Calculated properties

With DFT-r2SCAN, we obtain for NbLiO3 in P4/mbm, #127 a calculated E_g of 2.18 eV. Experimentally, NbLiO3 (R3c) has an optical gap of 3.91 eV (UV absorption edge at an absorption coefficient of 20 cm-1).
With DFT-PBEsol, we obtain for CoMgO2 in Pmc21, #26 an atomic volume of 11.6 Å³ per atom.
Calculations on BiAu2S3 in P21/c, #14 with PET-OMat-S (machine-learned potential) yield a Hill shear modulus of 12.10 GPa, a VRH Young's modulus of 32.01 GPa, a Poisson's ratio (Voigt–Reuss–Hill average) of 0.323, a polycrystalline longitudinal elastic wave velocity v_l of 2.453 km s⁻¹, a transverse acoustic velocity v_T in polycrystalline form of 1.255 km s⁻¹ and a θ_D from the mean sound velocity of 142.8 K.
With DFT-r2SCAN, we obtain for SnSiC2 in P3m1 a lowest ω_opt(Γ) (< 0 if imaginary) of 175.8 1/cm, a one-third of the trace of the high-frequency dielectric tensor of 7.756, a direction-averaged n(0) of 2.785 and an optical anisotropy Δn (n_e − n_o) of 0.142.
Calculations on body-centered cubic Ir with revTPSS yield an atomic volume of 14.6 Å³ per atom. In experiments on Ir (Fm-3m), the volume is 14.15 Å³/atom (diffraction).
With DFT-PBE, we obtain for In2CdGe2 in I41/amd, #141 an electronic density of states near the Fermi level (within about 0.2 eV) of 0.449 states/eV per atom.
Calculations on TaSbSe5 in I4mm, #107 with DFT (LDA) yield an electronic density of states near the Fermi level (within about 0.2 eV) of 0.448 states/eV per atom.
With DFT-PBE, we obtain for FeMnBi2O6 in P4/mmm, #123 (at p = 8 GPa) a length of lattice vector a of 3.804 Å, a c-axis lattice parameter of 7.695 Å, a mass density of 9.314 g cm⁻³, an average distance from each atom to its closest neighbor of 2.059 Å, a shortest Mn nearest-neighbour distance of 1.902 Å and a maximum first-shell bond length around manganese of 1.904 Å.
With DFT-PBEsol, we obtain for Ni6Co3Fe2Mn in Pmm2, #25 a heat of formation of -0.04 eV atom⁻¹.
Calculations on ReTaS3Se in P3m1, #156 with vdW-DF-C09 yield a magnetic moment per atom of 0.02 Bohr magnetons per atom.
Calculations on NiMnCoFe3 in P4mm, #99 with optB88-vdW (remark: doubtful) yield an electronic density of states near the Fermi level (within about 0.2 eV) of 1.229 states/eV per atom, a spin polarization around the Fermi energy of 14.73 % and a maximum local spin moment of 2.119 Bohr magnetons.
With MACE-MPA-0+D3(BJ) (machine-learned potential), we obtain for TaBiCa2O6 in P21/c, #14 a heat of formation of -2.70 eV atom⁻¹.
Calculations on TiNbCo6 in P-6m2 with DFT-PBEsol (remark: doubtful) yield an electronic density of states near the Fermi level (within about 0.2 eV) of 1.321 states/eV per atom and a maximum local spin moment of 0.920 Bohr magnetons.
With DFT-PBEsol, we obtain for an atomically thin sheet of GaIn5S6 (in the unit cell of In5GaSe6) (remark: doubtful) an ionization potential (IP) of 6.17 eV.
With DFT-PBEsol, we obtain for Cu2Ca3O4Cl2 in I4/mmm, #139 (biaxial ε_∥ = +1%, (001) plane) a strain energy of 2.532 meV atom⁻¹ and an average of the two in-plane principal stresses (tension taken as positive) of 2.837 GPa.
With DFT-PBE, we obtain for δ-SnAu ([1-100] axis strained uniaxially by -2%) an electronic density of states near the Fermi level (within about 0.2 eV) of 0.341 states/eV per atom, an average v_F of 11.14 10⁵ m/s, a strain energy of 0.423 meV atom⁻¹ and a tension-positive uniaxial stress of -0.450 GPa.